DFT results

rhombohedral InGa3AlSb5 [#160] (biaxially strained by -1% in the (0001) plane) was studied in DFT-PBE, where its volume equals 30.9 Å³ per atom. rock-salt NbC [Fm-3m] was studied in DFT-PBEsol, where its volume equals 11.1 Å³ per atom. As measured, it has a volume of 11.16 Å³/atom (diffraction).